## Ru3Ir2Co (P-3m1), Pt substituting for Ir, 25% Pt
DFT (LDA) results
DOS near EF (about ±0.4 eV): 1.160 states/eV per atom
DOS spin polarization near EF: -2.82 %
total spin moment ms of the cell: 1.732 μ_B
maximum spin magnetic moment on a single atom: 0.949 μ_B

## F6RaSn (R-3)
DFT-r2SCAN results
me*: 0.57 mₑ

## CuNiYZn (R3m)
DFT-r2SCAN results
lattice constant a: 4.153 Å
unit-cell parameter c: 13.55 Å
calculated density: 6.807 g/cm3
mean NN distance: 2.516 Å
minimum atomic pair distance r_min: 2.426 Å

## Bi4SSe2 (R-3m), neutral Bi antisite on the Se site (Bi_Se), 28-atom cell, from the pure elements
r²SCAN+D3(BJ) results
defect formation energy: 1.0 eV

## CoPd2Ti3 (1 0 1) (P4/mmm), 10.8 Å film
MACE-MPA-0 (machine-learned potential) results
surface formation energy: 1.9 J m-2

## Ga4Al2PAs5 (R3), neutral Ga-on-P antisite, 48-atom cell
r²SCAN+rVV10 results
remark: doubtful: the moment doesn't fit the electron count, so bands are partly filled on this k-mesh
total spin moment ms of the cell: 1.501 μ_B
maximum spin magnetic moment on a single atom: 0.171 μ_B

## HfO8SnZn4 (P2/m)
DFT-HSE06 results
lattice constant a: 5.211 Å
cell parameter along the b axis: 3.253 Å
unit-cell parameter c: 9.657 Å

## Co2Ni3Si10 (I4/mmm), Si-site Sb (Sb_Si) (site 3 of 3), 10% Sb
DFT-r2SCAN results
DOS near EF (about ±0.4 eV): 0.268 states/eV per atom

## Sb3Zr5 (P6_3/mcm), neutral Zr vacancy defect (v_Zr) (5-fold site), 32-atom cell
DFT-r2SCAN results
mean outward NN displacement Δr around the defect: -0.104 Å
greatest distance moved by any host atom: 0.231 Å

## MgPd14Sb (P4/mmm), Pd-site Cd (Cd_Pd) (site 1 of 5), 1 in 28
BLYP results
remark: doubtful: it includes the strain energy of another functional's geometry
substitution energy: -1.2 eV

## LaOPZn (1 0 0) (P4/nmm), 10.0 Å film
r²SCAN+rVV10 results
IP: 4.0 eV

## Ge2SSe2Sn (P1), neutral S antisite on the Se site (S_Se) (site 4 of 4), 36-atom cell, from the pure elements
DFT-r2SCAN results
remark: doubtful: it includes the strain energy of another functional's geometry
defect formation energy: -0.1 eV

## HfMoO4 (1 1 0) (I4_1/amd), 5.3 Å film
PBEsol+DMFT results
maximum PM-phase persistent d-shell moment: 1.866 μ_B
maximum equal-time d-shell moment: 2.198 μ_B

## Cs2AuMnBr6 (I4/mmm), (100) surface, 7.7 Å film
r²SCAN+SOC results
remark: doubtful: it includes the strain energy of another functional's geometry
surface formation energy: 0.1 J m-2

## magnesium orthovanadate (Mg3V2O8) (Cmce), Mg-site Co (Co_Mg) (site 1 of 2), 1 in 6
DFT-PBEsol results
substitution energy: 4.6 eV

## ordered Sn0.375Si0.125Ge0.5 (Amm2), neutral Ge vacancy defect (v_Ge) (site 3 of 3), 32-atom cell, from the pure elements
DFT-r2SCAN results
defect formation energy: 1.8 eV

## RhPd4Zn5 (P4/mmm), (101) surface, 8.9 Å film
DFT-HSE06 results
work function φ: 4.2 eV

## Ca4IrPtRh2Si4 (Pm)
DFT-r2SCAN results
calculated density: 6.053 g/cm3
mean NN distance: 2.634 Å
lattice constant a: 7.136 Å
cell parameter along the b axis: 4.078 Å
unit-cell parameter c: 8.161 Å
cell angle beta (conventional cell): 90.02 degrees

## MoTa2W2 (R-3m)
DFT (LDA) results
DOS near EF (about ±0.2 eV): 0.516 states/eV per atom

## GeS2 (Fdd2), Bi substituting for Ge (site 1 of 2), 1 in 12
DFT-PBEsol results
substitution energy: 1.4 eV

## In3Ga3P2Sb4 (Cm), Al substituting for In (site 3 of 3), 1 in 9
DFT-r2SCAN results
substitution energy: -0.4 eV

## Te6TiZr2 (C2/m)
r²SCAN+D3(BJ) results
theoretical bandgap energy: 0.0 eV

## CsF3Na2 (Immm), F-site S (S_F) (6-fold site), 1 in 15
r²SCANh results
remark: doubtful: it relaxed to a cell whose proportions differ from the given one's by over 8%
theoretical max. energy gap near EF: 3.550 eV
theoretical occupied-unoccupied gap: 1.823 eV
total spin moment ms of the cell: 1 μ_B
maximum spin magnetic moment on a single atom: 0.738 μ_B

## BiCs3KO12Ta3 (R-3m)
DFT-PBEsol results
E_form: -2.2 eV per atom

## Ba5Cd3Zn3 (P-6m2)
DFT (LDA) results
theoretical bandgap energy: 0.0 eV

## Ir2Ni (Immm), (100) surface, 12.1 Å film
rev-vdW-DF2 results
DOS near EF (about ±0.2 eV): 1.394 states/eV per atom

## Pb3CdSeTe3 (Amm2)
DFT-HSE06 results
lattice constant a: 4.433 Å
cell parameter along the b axis: 8.882 Å
unit-cell parameter c: 13.06 Å
calculated density: 7.725 g/cm3
mean NN distance: 2.974 Å
minimum atomic pair distance r_min: 2.724 Å

## Al2Co3W (1 0 1) (P4/mmm), 7.9 Å film
DFT-r2SCAN results
remark: doubtful: the cells may be in different spin or electronic states, so their differences needn't come from the stated change
surface formation energy: 3.1 J m-2

## Cu2PSe4 (1 0 1) (I-42m), 14.5 Å film
optB86b-vdW results
work function φ: 5.5 eV

## orthorhombic copper metagermanate, Cu-site Bi (Bi_Cu), 1 in 6
HISS results
remark: not the ground state; doubtful
theoretical max. energy gap near EF: 1.273 eV
experimental value: undoped CuGeO3 (orthorhombic chain germanate, Pmma): band gap = 3.5 eV (optical absorption)

## Ag2ZnSnS4 (I-42m)
ωB97X results
cell volume per atom: 23 A^3/atom

## Bi2Br2MgMnS4 (C2/m), neutral Br vacancy defect (v_Br), 30-atom cell
DFT-r2SCAN results
remark: not the ground state; doubtful: the moment doesn't fit the electron count, so bands are partly filled on this k-mesh
total spin moment ms of the cell: 14.89 μ_B
maximum spin magnetic moment on a single atom: 4.489 μ_B